{"compound": "LaCrO3", "space_group": "Pnma", "method": "PBEsol+U", "remark": "not the ground state", "largest local magnetic moment (spin contribution) [μ_B]": 2.819, "experiment": "ordered moment 2.49 μB (powder, for Cr, neutron diffraction)"}
{"compound": "(010)-oriented VGeO4 surface", "space_group": "Cmmm, orthorhombic", "system": "t_film = 6.4 Å", "method": "DFT-PBE", "largest local magnetic moment (spin contribution) [μ_B]": 1.021}
{"compound": "CuMgO3", "space_group": "R-3, rhombohedral", "method": "DFT-r2SCAN", "largest local magnetic moment (spin contribution) [μ_B]": 0.537}
{"compound": "sapphire (alumina)", "system": "tungsten substitutional on aluminum, sublattice concentration 1/16", "method": "DFT-PBE", "remark": "doubtful", "largest local magnetic moment (spin contribution) [μ_B]": 2.232}
{"compound": "CrKAs2S7", "space_group": "C2, monoclinic", "method": "DFT-PBEsol", "largest local magnetic moment (spin contribution) [μ_B]": 2.680}
{"compound": "SnMnO4", "space_group": "P2/m, monoclinic", "method": "BLYP", "largest local magnetic moment (spin contribution) [μ_B]": 2.712}
{"compound": "VF4 (vanadium tetrafluoride)", "system": "isolated sheet", "method": "DFT-r2SCAN", "largest local magnetic moment (spin contribution) [μ_B]": 0.993}
{"compound": "perovskite TiYO3", "space_group": "Pnma, orthorhombic", "method": "DFT-HSE06", "largest local magnetic moment (spin contribution) [μ_B]": 0.850, "experiment": "ordered moment 0.753 μB (for Ti, the component along the 7.6 Å axis, at 2 K, by neutron diffraction, on a powder)"}
{"compound": "MnSO4", "space_group": "Cmcm", "method": "DFT-PBEsol", "largest local magnetic moment (spin contribution) [μ_B]": 4.429, "experiment": "ordered moment 4.8 μB (for Mn, 4.2 K, neutron powder diffraction)"}
{"compound": "(010)-oriented MnMgS2 surface", "space_group": "Cm, monoclinic", "system": "t_film = 5.5 Å", "method": "DFT-PBE", "remark": "not the ground state", "largest local magnetic moment (spin contribution) [μ_B]": 4.231}
{"compound": "Cu2CeSiGe", "space_group": "I4mm, tetragonal", "method": "PBE+D3", "largest local magnetic moment (spin contribution) [μ_B]": 0.288}
{"compound": "CrPSe4", "space_group": "C2/m, monoclinic", "system": "isolated sheet, 1 monolayer", "method": "rev-vdW-DF2", "largest local magnetic moment (spin contribution) [μ_B]": 2.814}
{"compound": "MnSe (manganese selenide)", "space_group": "C2/m, monoclinic", "system": "neutral selenium self-interstitial, (11-20)-oriented, in-plane biaxial strain of +2%, supercell size 36 atoms", "method": "DFT-HSE06", "largest local magnetic moment (spin contribution) [μ_B]": 4.403}
{"compound": "Mn3Cd2O8", "space_group": "P63mc, hexagonal", "method": "PBEsol+U", "largest local magnetic moment (spin contribution) [μ_B]": 3.175}
{"compound": "ordered W0.5Mo0.5S2", "system": "indium substitutional on molybdenum in a sheet, in-plane strain εxx = εyy = +1%, 16.7% In", "method": "DFT-PBEsol", "largest local magnetic moment (spin contribution) [μ_B]": 0.211}
{"compound": "MnPS3 (manganese phosphorus trisulfide)", "space_group": "C2/m, monoclinic", "system": "isolated sheet, 2L", "method": "r2SCAN+rVV10", "remark": "not the ground state", "largest local magnetic moment (spin contribution) [μ_B]": 4.423}
{"compound": "Li2GaAlO4", "space_group": "C2221", "system": "Ti substituting for Al, 25% Ti", "method": "DFT-PBE", "largest local magnetic moment (spin contribution) [μ_B]": 0.582}
{"compound": "MnBi2Se2Te2", "space_group": "R3m", "system": "sheet, 2 layers", "method": "PBE+D3(BJ)", "largest local magnetic moment (spin contribution) [μ_B]": 4.208}
{"compound": "MnCdS2", "space_group": "R3m, rhombohedral", "method": "DFT-PBEsol", "largest local magnetic moment (spin contribution) [μ_B]": 4.079}
{"compound": "MnCaLi3N3", "space_group": "R-3, rhombohedral", "method": "DFT-r2SCAN", "largest local magnetic moment (spin contribution) [μ_B]": 1.908}
{"compound": "CdCl2-type cobalt chloride", "space_group": "R-3m, rhombohedral", "system": "isolated sheet, 1 monolayer", "method": "PBE+U", "largest local magnetic moment (spin contribution) [μ_B]": 2.608}
{"compound": "V2S2SeTe", "space_group": "P3m1, trigonal", "method": "HSE03", "largest local magnetic moment (spin contribution) [μ_B]": 1.213}
{"compound": "otavite (CdCO3)", "space_group": "R-3c", "system": "B substituting for C, 25% B", "method": "DFT-r2SCAN", "largest local magnetic moment (spin contribution) [μ_B]": 0.237}
{"compound": "m-zirconia", "system": "niobium substitutional on zirconium, dopant: Nb, 12.5%", "method": "DFT-PBE", "remark": "doubtful", "largest local magnetic moment (spin contribution) [μ_B]": 0.395}
{"compound": "Al2ScN3", "space_group": "P-3m1, trigonal", "system": "carbon substitutional on nitrogen (next to 1 Al and 4 Sc), sublattice concentration 1/18", "method": "PW91", "largest local magnetic moment (spin contribution) [μ_B]": 0.222}
{"compound": "Ti2NbVO8", "space_group": "C222", "method": "MS2", "largest local magnetic moment (spin contribution) [μ_B]": 1.736}
{"compound": "(11-20)-oriented ZnCoOS surface", "space_group": "P3m1, trigonal", "system": "t_film = 3.4 Å", "method": "DFT-PBEsol", "largest local magnetic moment (spin contribution) [μ_B]": 2.205}
{"compound": "β-manganese pyrovanadate", "space_group": "C2/m, monoclinic", "method": "DFT-PBEsol", "largest local magnetic moment (spin contribution) [μ_B]": 4.554, "experiment": "Mn2V2O7 (alpha, triclinic, P-1): ordered moment 5.19 μB (single crystal, for Mn, 4 K, single-crystal neutron diffraction refinement)"}
{"compound": "SnVTe4", "space_group": "P2/m, monoclinic", "method": "DFT-HSE06", "largest local magnetic moment (spin contribution) [μ_B]": 1.846}
{"compound": "pyrochlore Mn2In2O7", "method": "DFT-PBEsol", "largest local magnetic moment (spin contribution) [μ_B]": 2.761}
{"compound": "CdCl2-type nickel iodide", "space_group": "R-3m, rhombohedral", "method": "DFT (LDA)", "remark": "not the ground state", "largest local magnetic moment (spin contribution) [μ_B]": 1.155, "experiment": "ordered moment 1.6 μB (for Ni, 4.2 K, neutron diffraction)"}
{"compound": "NiFeSr2O6", "space_group": "P4/mmm, tetragonal", "method": "PBE+U", "largest local magnetic moment (spin contribution) [μ_B]": 3.583}